With r2SCAN, we obtain for C₇H₉ClO₃ [P2₁] a r2SCAN gap without the coupling of 3.19 eV.
With r2SCAN, we obtain for PbHgBr₂ [R3̄m] a r2SCAN gap without the coupling of 1.98 eV.
Calculations on ZrTaN₃ [Pnma] with r2SCAN yield a r2SCAN gap without the coupling of 0.16 eV.
With r2SCAN, we obtain for CsAgPSe3 [P21/c] a r2SCAN gap without the coupling of 1.83 eV. In the lab, it shows a band gap of 2.55 eV (powder, 295 K, diffuse reflectance).
With r2SCAN, we obtain for Hg3Te2I2 [C2/c] a r2SCAN gap without the coupling of 1.80 eV. As measured, Hg3Te2I2 (C2/c) has a band gap of 2.1 eV (monoclinic).
With r2SCAN, we obtain for Ba₃(PO₄)₂ [R3̄m] a r2SCAN gap without the coupling of 5.94 eV.
With r2SCAN, we obtain for C18H20N2O6S2 [C2] a r2SCAN gap without the coupling of 3.14 eV.
With r2SCAN, we obtain for CaP₂O₆ [C2/c] a r2SCAN gap without the coupling of 6.42 eV.
With r2SCAN, we obtain for Ag₂ZnF₈ [P2₁/c] a r2SCAN gap without the coupling of 1.35 eV.
Calculations on ordered CsSe₀.₅S₀.₅ [P2₁/c] with r2SCAN yield a r2SCAN gap without the coupling of 2.09 eV.
With r2SCAN, we obtain for ordered FrBr₀.₇₅Cl₀.₂₅ [Pm3̄m] a r2SCAN gap without the coupling of 4.51 eV.
Calculations on K₂Ti₂S₅ [C2/c] with r2SCAN yield a r2SCAN gap without the coupling of 1.49 eV.